When α-Bi₂O₃ is calculated with PBEsol, the mean atomic volume is 16.2 Å³ per atom. When Bi2O3 (P21/c) is measured, the volume is 16.47 Å³/atom (diffraction).

We ran PBEsol on C54 TiSi₂ (Fddd, orthorhombic) and found that its mean atomic volume is 13.8 Å³ per atom. Experiment gives it a volume of 14.14 Å³/atom (diffraction).

When ordered Sb₂Se₁.₅S₁.₅ (P2/m, monoclinic) is calculated with PBE+D3(BJ), the mean atomic volume is 24.9 Å³ per atom.

When ordered Hf₀.₂₅Ti₀.₇₅ (Imm2, orthorhombic) is calculated with r²SCAN, the mean atomic volume is 18.6 Å³ per atom.

We ran PET-OMAD-S+D3(BJ) (machine-learned potential) on ZrPCl (P3m1, trigonal) and found that its mean atomic volume is 21.5 Å³ per atom.

We ran MACE-MPA-0 (machine-learned potential) on KAgSiO₃ (C2/c, monoclinic) and found that its mean atomic volume is 15.4 Å³ per atom.

We ran MACE-MPA-0 (machine-learned potential) on YSb (Immm, orthorhombic) and found that its mean atomic volume is 30.1 Å³ per atom. In the lab, YSb (Fm-3m) shows a volume of 29.28 Å³/atom (diffraction).

We ran PBEsol on CrB-type YGe (Cmcm, orthorhombic) and found that its mean atomic volume is 22.5 Å³ per atom.

We ran SevenNet-0 (machine-learned potential) on Ti2SO (Imm2) and found that its mean atomic volume is 12.8 Å³ per atom.

We ran MACE-MPA-0 (machine-learned potential) on LaScO₃ (P2₁/m, monoclinic) and found that its mean atomic volume is 16.3 Å³ per atom. Experiment gives LaScO3 (Pnma) a volume of 13.31 Å³/atom (diffraction).

When ThWB₄ (Cmmm, orthorhombic) is calculated with r²SCAN, the mean atomic volume is 11.4 Å³ per atom.

When cubic perovskite BaTiO₃ is calculated with PET-OMAD-S+D3(BJ) (machine-learned potential), the mean atomic volume is 12.3 Å³ per atom. In the lab, it shows a volume of 13.14 Å³/atom (298 K, diffraction).

When CoCdAs (P4/nmm, tetragonal) is calculated with PBEsol, the mean atomic volume is 16.1 Å³ per atom.

When rock-salt ZrC (Fm-3m) is calculated with PBEsol, the mean atomic volume is 12.7 Å³ per atom. Experimentally, ZrC (Fm-3m) has a volume of 12.98 Å³/atom (298 K, diffraction).

We ran PBEsol on Ta₃As₂P (Cmcm, orthorhombic) and found that its mean atomic volume is 16.5 Å³ per atom.

We ran PET-OMat-S+D3(BJ) (machine-learned potential) on LiF (Fm-3m) and found that its mean atomic volume is 7.9 Å³ per atom. Experimentally, it has a volume of 8.17 Å³/atom (diffraction).